First-principles data

InCrAu2O4 [C2/m, #12] by TM (remark: not the ground state; doubtful: it includes the strain energy of another functional's geometry) -> formation energy -1.15 eV/atom
SnHgCu2Se3Te [Cm, #8] by r²SCAN -> density of states within about 0.4 eV of the Fermi level 0.132 states/eV per atom
Ca2GeTe3 [P-3m1, #164] by PBEsol -> lowest optical phonon at the zone centre (negative if imaginary) 63.40 cm⁻¹, mean lattice thermal conductivity at 300 K 2.817 W/(m K), lattice thermal conductivity across the c axis at 300 K 2.858 W/(m K), lattice thermal conductivity along the c axis at 300 K 2.734 W/(m K), mean lattice thermal conductivity at 300 K with a single isotope of each element 2.863 W/(m K)
ZrHfRu2 [Fm-3m] by AM05 -> density of states within about 0.2 eV of the Fermi level 0.227 states/eV per atom, mean Fermi velocity 4.580 10⁵ m/s
Mo3TaTi2 [Cmm2, #35] by EAM (force field) -> lowest optical phonon at the zone centre (negative if imaginary) 38.51 cm⁻¹
AlWO4 [C2/m, #12], biaxial ε_∥ = -2%, (001) plane by r²SCAN (remark: without LO-TO splitting) -> highest zone-center phonon 912 cm-1
GaIn4N5 [C2/m, #12] by HISS -> calculated smallest direct gap 2.456 eV [measured: Ga0.2In0.8N (alloy, P63mc): band gap 0.98 eV (film, 10 K, photoluminescence)]
Sn4NiPd [P4/mmm, #123] by PBEsol -> resistivity times mean free path, ρλ (in the basal plane) 11.89 10⁻¹⁶ Ω m², resistivity times mean free path, ρλ (along c) 12.21 10⁻¹⁶ Ω m², Poisson's ratio (Hill average) 0.374, longitudinal speed of sound in a polycrystal 3.893 km/s, transverse speed of sound in a polycrystal 1.746 km/s, elastic Debye temperature 212.1 K
Zn2Mg2SSe3 [R3m, #160] by MACE-MPA-0 (machine-learned potential) -> formation energy -0.99 eV/atom
MoTiN2 [Pnnm, #58] by PBEsol -> lowest optical phonon at the zone centre (negative if imaginary) 161.3 cm⁻¹
Rb2TeBr4 [I4/mmm, #139] by HSE06 -> calculated band gap 2.81 eV
Mg4SSe3 [Pm-3m] by PBEsol -> calculated smallest direct gap 1.888 eV
Ni3In [P63/mmc], -0.8% uniaxial strain along [1-100] by HISS (remark: doubtful: the cell isn't fully relaxed) -> volume 14.5 Å³/atom
La6Te4SO [C2/m, #12], under 2 GPa by PBEsol -> lowest optical phonon at the zone centre (negative if imaginary) 51.58 cm⁻¹
Fe2Sb2O7 [C2/m, #12] by rev-vdW-DF2 (remark: not the ground state; doubtful: it includes the strain energy of another functional's geometry) -> formation energy -1.21 eV/atom
h-boron nitride, uniaxial strain ε = +3.6% along [1-100] by rev-vdW-DF2 -> energy relative to the unstrained cell 28.65 meV/atom, uniaxial stress, positive in tension 28.22 GPa